At the PET-OMat-S (machine-learned potential) level, a Sb substitutional on Ga (Sb_Ga) in β-GaS (P63/mmc) (1/16 substitution) (remark: doubtful: it includes the strain energy of another functional's geometry) shows a substitutional energy of 2.4 eV.
According to rev-vdW-DF2, the (11-20) facet of rhombohedral ZnAg2La (R-3m) (d_slab = 4.6 Å) has a mean density of states in a window of roughly ±0.2 eV centred on EF of 0.968 states/eV per atom.
According to r2SCAN, tetragonal PdNb2 (I4/mcm) has an E_form of -0.1 eV/atom.
According to HSEsol, a (001) film of Zr3As2 (about 10 Å thick, with Ta for the outermost Zr) has a workfunction of 4.2 eV.
At the r2SCAN level, rhombohedral Pd4Ti3 (R-3) shows an a-axis length of 11.82 Å and a lattice constant c of 5.392 Å.
According to r2SCAN, cubic InCu6O8Cl (Fm-3m) has an a-axis length of 9.093 Å. In the lab, it shows a = 9.166 Å (powder).
At the HSE06 level, tetragonal CuTiGeSi (P4/nmm) shows a computed bandgap energy of 0.0 eV.
According to r2SCAN, Zn substituting for Li in LiBaSb (P63/mmc) (1 in 8) (remark: doubtful: the moment doesn't fit the electron count, so bands are partly filled on this k-mesh) has a computed maximum bandgap in the neighbourhood of the Fermi energy of 0.557 eV and a computed highest occupied to lowest unoccupied eigenvalue gap of 0.000 eV.
According to HSEsol, the (0001) facet of hexagonal NpCl3 (P63/m) (d_slab = 8.4 Å) has a net magnetic moment μ of 1.0 μB/atom.
At the HISS level, the (100) facet of tetragonal TiSc4N4 (I4/m) (d_slab = 3.5 Å) (remark: doubtful) shows a computed bandgap energy of 0.5 eV.
According to r2SCAN+SOC, Ag substituting for Mg in MgScCu4 (F-43m) (25% Ag) has a mean density of states in a window of roughly ±0.4 eV centred on EF of 0.494 states/eV per atom.
According to rVV10, rhombohedral NbZrHf2N4 (R-3m) (remark: doubtful) has a mean density of states in a window of roughly ±0.4 eV centred on EF of 0.353 states/eV per atom.
According to LDA, a Se substitutional on O (Se_O) (4-fold site) in T′-phase CuLa2O4 (1/20 substitution) has a mean density of states in a window of roughly ±0.4 eV centred on EF of 0.301 states/eV per atom.
At the PBEsol level, tetragonal Ga3IrCa (I4mm) shows a bulk elastic modulus of 81 GPa.
According to BEEF-vdW, a substitutional Mg dopant (Mg_Ti) in α-Ti (P63/mmc) (1/36 substitution) has a mean density of states in a window of roughly ±0.4 eV centred on EF of 1.304 states/eV per atom.
According to MGGAC, a sheet of HfSSe (P21/m) (2 layers) has an electron affinity (EA) of 5.2 eV.
According to PBEsol, tetragonal GaAlAg2Te4 (I-4) has a D_calc of 5.718 g/cm^3, a nearest-neighbor distance averaged over all atoms of 2.662 Å, an a-axis length of 6.277 Å, a lattice constant c of 12.13 Å, an Al–neighbour distance averaged over the 4 closest atoms of 2.635 Å and a Ga–neighbour distance averaged over the 4 closest atoms of 2.638 Å.
According to r2SCAN+rVV10, a neutral Te antisite on the Mo site (Te_Mo) (site 2 of 3) in monoclinic MnMo6Te6 (C2/m) (supercell of 26 atoms) (remark: not the ground state) has an average outward displacement of the defect's nearest neighbors of 0.156 Å and a maximum host-atom displacement of 0.398 Å.
At the HSE06 level, the (11-20) facet of trigonal MnScCsBr6 (P312) (d_slab = 6.8 Å) shows a computed bandgap energy of 4.4 eV.
According to BLYP, rhombohedral BiKSe2 (R3m) has a computed smallest valence-to-conduction band gap at the same k-point of 1.510 eV. In experiments on BiKSe2 (alloy, Fm-3m), the band gap is 0.84 eV (diffuse reflectance).
At the r2SCAN+D3(BJ) level, a neutral Zr vacancy defect (Vac_Zr) (site 2 of 3) in trigonal Zr3HfSTe7 (P3m1) (48-atom cell, chemical potentials of the pure elements) (remark: doubtful: it includes the strain energy of another functional's geometry) shows a defect formation enthalpy ΔHf of 5.5 eV.
According to r2SCAN, an Ir substitutional on Al (Ir_Al) (6-fold site) in delta-Al3Pd2 (1/18 substitution) has a mean density of states in a window of roughly ±0.4 eV centred on EF of 0.317 states/eV per atom.
At the HSE06 level, the (110) facet of tetragonal Mo5V4 (I4/mmm) (d_slab = 6.5 Å) shows a workfunction of 4.8 eV.
According to PET-MAD-S 1.6 (machine-learned potential), the (110) facet of orthorhombic NaCNS (Pnma) (d_slab = 9.6 Å) has a surface formation energy of 0.3 J/m^2.